Computed values

CaPdNiP2 [I-4m2], +2.4% uniaxial strain along [001]; PET-OMat-S (machine-learned potential) (remark: without LO-TO splitting); highest Γ-point phonon frequency: 357 cm^-1
HfPdAgAl [F4̄3m]; HISS (remark: without LO-TO splitting); highest Γ-point phonon frequency: 228 cm^-1
IrAl2 [P-62m]; HSE06 (remark: without LO-TO splitting); highest Γ-point phonon frequency: 445 cm^-1
Li2PbGeTe4 [I-42m]; PET-OMat-S (machine-learned potential) (remark: without LO-TO splitting); highest Γ-point phonon frequency: 337 cm^-1
Hg₂Zn₄S₅Se [R3m], (0001) in-plane biaxial strain of +2%, no out-of-plane cell relaxation; r²SCAN (remark: without LO-TO splitting); highest Γ-point phonon frequency: 323 cm^-1
La₂Zr₂O₇ [C2/m]; r²SCAN (remark: without LO-TO splitting); highest Γ-point phonon frequency: 780 cm^-1
ZrIrNiSi₂ [I4̄m2], same cell size and shape as ZrCoNiSi₂; SevenNet-0 (machine-learned potential) (remark: without LO-TO splitting); highest Γ-point phonon frequency: 582 cm^-1
CsCdZn3As3 [Pmm2]; PBEsol (remark: without LO-TO splitting); highest Γ-point phonon frequency: 211 cm^-1
SrTiF₆ [R3̄m]; SevenNet-0 (machine-learned potential) (remark: without LO-TO splitting); highest Γ-point phonon frequency: 594 cm^-1
ZnGeSe3 [R-3]; LDA (remark: doubtful: it relaxed to a cell whose proportions differ from the given one's by over 8%; without LO-TO splitting); highest Γ-point phonon frequency: 261 cm^-1
CsZn4P3 [P4/mmm], -1.2% uniaxial strain along [001]; PBEsol (remark: without LO-TO splitting); highest Γ-point phonon frequency: 313 cm^-1
MnV₂S₆ [C2/m]; rVV10 (remark: without LO-TO splitting); highest Γ-point phonon frequency: 428 cm^-1
LuAlNb₂O₈ [Cm]; r²SCAN (remark: without LO-TO splitting); highest Γ-point phonon frequency: 912 cm^-1
Mg₂AuCu [Fm3̄m]; LDA (remark: without LO-TO splitting); highest Γ-point phonon frequency: 285 cm^-1
chalcopyrite CuInSe₂ [I4̄2d]; N12 (remark: without LO-TO splitting); highest Γ-point phonon frequency: 205 cm^-1; vs measured: highest zone-centre phonon 212 cm⁻¹ (unpolarised far-infrared reflectivity)
A15 Fe, ε_biax = +2.4% in the (001) plane; HSE06 (remark: without LO-TO splitting); highest Γ-point phonon frequency: 383 cm^-1
Pb₂CdS₃ [Immm], ε_biax = +1.5% in the (001) plane; PBEsol (remark: without LO-TO splitting); highest Γ-point phonon frequency: 233 cm^-1
1T-TiTe2 [P-3m1], +3% shear strain between [1-100] and [11-20]; rVV10 (remark: without LO-TO splitting); highest Γ-point phonon frequency: 251 cm^-1
ScMoB2 [Amm2]; PBEsol (remark: without LO-TO splitting); highest Γ-point phonon frequency: 743 cm^-1
TaPd₂P₂ [P3̄m1]; HSE06 (remark: without LO-TO splitting); highest Γ-point phonon frequency: 347 cm^-1
In₂AlP₂As [Cm], at p = 1 GPa; r²SCAN (remark: without LO-TO splitting); highest Γ-point phonon frequency: 413 cm^-1
Zr₃BC₃ [P4/mmm]; HISS (remark: without LO-TO splitting); highest Γ-point phonon frequency: 1307 cm^-1
In₄NPAs₂ [R3m], uniaxially strained by +2% along [11̄00], zero transverse strain; PBEsol (remark: without LO-TO splitting); highest Γ-point phonon frequency: 487 cm^-1
ordered In₀.₂Ga₀.₆Al₀.₂As₀.₄Sb₀.₆ [Cm], at p = 6 GPa; r²SCAN (remark: without LO-TO splitting); highest Γ-point phonon frequency: 362 cm^-1
WFeCoSi [F4̄3m], same cell size and shape as NbFeCoSi; r²SCAN (remark: without LO-TO splitting); highest Γ-point phonon frequency: 279 cm^-1
As₂Al₂N₃P [Pmm2]; PET-OMAD-S (machine-learned potential) (remark: without LO-TO splitting); highest Γ-point phonon frequency: 670 cm^-1
monoclinic Cu2GeS3 [Cc], +1.5% biaxial strain in the (010) plane; PET-OMat-S (machine-learned potential) (remark: without LO-TO splitting); highest Γ-point phonon frequency: 365 cm^-1
CuCd₂AlS₄ [I4̄]; r2SCAN+D4 (remark: without LO-TO splitting); highest Γ-point phonon frequency: 442 cm^-1
ordered LaP₀.₂₅As₀.₂₅Sb₀.₅ [P2/m], +0.5% strain applied along the [001] axis; PET-OMat-S (machine-learned potential) (remark: without LO-TO splitting); highest Γ-point phonon frequency: 198 cm^-1
Mn2B [I4/mcm]; HSEsol (remark: without LO-TO splitting); highest Γ-point phonon frequency: 651 cm^-1
ordered In₀.₂₅Ga₀.₇₅P₀.₇₅Sb₀.₂₅ [Pm], +4.5% shear, axes [010] and [100]; MACE-MPA-0 (machine-learned potential) (remark: without LO-TO splitting); highest Γ-point phonon frequency: 327 cm^-1
Pb₃Sn₂S₃Se₂ [R3m], at p = 2 GPa; PET-OMAD-S (machine-learned potential) (remark: without LO-TO splitting); highest Γ-point phonon frequency: 229 cm^-1